When Sr2Ge (Pnma) is measured, the volume is 33.67 Å³/atom (diffraction). We ran LDA on Sr2Ge (Fm-3m) and found that its volume is 35 Å³ per atom.

When Sr4Ca2P3At3 (C2/m, No. 12) is calculated with r2SCAN, the volume is 34 Å³ per atom.

We ran r2SCAN+SOC on TiPd7 (Fm-3m, No. 225) (-1.5% biaxial strain in the (001) plane) and found that its volume is 15 Å³ per atom.

When MoPd3 (R-3m, No. 166) is calculated with r2SCAN+rVV10, the volume is 15 Å³ per atom.

When unstrained Si (Fd-3m) is measured, the volume is 20.02 Å³/atom (298 K, diffraction). When Si (C2/m) (+4.5% biaxial strain in the (001) plane) is calculated with PBEsol, the volume is 22 Å³ per atom.

In the lab, unstrained ScB2 (P6/mmm) shows a volume of 10.08 Å³/atom (diffraction). When AlB2-type ScB2 (-0.8% biaxial strain in the (0001) plane) is calculated with PET-OMat-S (machine-learned potential), the volume is 10 Å³ per atom.

We ran SevenNet-0 (machine-learned potential) on Ti3VCr2N6 (C2/m) and found that its volume is 9 Å³ per atom.

We ran PET-OMAD-S (machine-learned potential) on AuLaO2 (R-3m, No. 166) and found that its volume is 19 Å³ per atom.

We ran PET-OMAD-S (machine-learned potential) on Hg2STe (R3m) and found that its volume is 30 Å³ per atom.

When AlVO4 (F-43m, No. 216) is calculated with SCAN+rVV10, the volume is 21 Å³ per atom.

We ran r2SCAN on EuSc2O4I (P4/mmm, No. 123) and found that its volume is 17 Å³ per atom.

Experiment gives SiO2 (P3121) a volume of 12.62 Å³/atom (diffraction). We ran MACE-MPA-0 (machine-learned potential) on seifertite (SiO2) (Pbcn) and found that its volume is 8 Å³ per atom.